Calculated properties

Calculations on SnCdSeS in R-3m (4 + 4 superlattice) with DFT (PBEsol) yield a volume of 23.1 A^3/atom.
With WC, we obtain for CHfNTi in C2/m (1 + 1 superlattice) a volume of 10.9 A^3/atom.
With DFT (PBE), we obtain for Ba2BrF2I in P21/m (2 + 2 superlattice) a volume of 28.2 A^3/atom.
With DFT (r2SCAN), we obtain for C3Ge in P-4m2 a volume of 8.6 A^3/atom.
With DFT (PBE), we obtain for ordered YAlSi0.5Ge0.5 in Amm2 (1 + 1 superlattice) a volume of 20.1 A^3/atom.
Calculations on ordered TiTa0.5Nb0.5Ru2 in P4/mmm (2 + 2 superlattice) with MACE-MPA-0 (machine-learned potential) yield a volume of 15.2 A^3/atom.
Calculations on ordered Zn0.5Cd0.5Te in P3m1 (2 + 2 superlattice) with Stillinger-Weber (force field) yield a volume of 31.0 A^3/atom.
With PET-OMAD-S (machine-learned potential), we obtain for GaN a volume of 11.4 A^3/atom. In experiments on it, the volume is 11.52 Å³/atom (diffraction).
Calculations on MoVS4 in P-6m2 with rev-vdW-DF2 yield a volume of 17.4 A^3/atom.
Calculations on ordered Hf0.5Zr0.5N in P-6m2 with DFT (PBE) yield a volume of 11.9 A^3/atom.
With PBE+D3(BJ), we obtain for S2Se2SnZr in P2/m (2 + 2 superlattice) a volume of 24.0 A^3/atom.
With PET-OMat-S (machine-learned potential), we obtain for ordered BaZr0.5Ti0.5O3 in P4/mmm (1 + 1 superlattice) a volume of 14.2 A^3/atom.
With DFT (PBE), we obtain for PdPtSi2 in P21/m a volume of 15.2 A^3/atom.
With PET-OMat-S (machine-learned potential), we obtain for Si a volume of 20.4 A^3/atom. Measurements on it find a volume of 20.02 Å³/atom (298 K, diffraction).
With DFT (PBEsol), we obtain for ordered Zn0.5Hg0.5HfO3 in R32 (1 + 1 superlattice) a volume of 12.3 A^3/atom.
Calculations on ordered SnS0.25Se0.5Te0.25 in Pmmm with DFT (r2SCAN) yield a volume of 27.8 A^3/atom.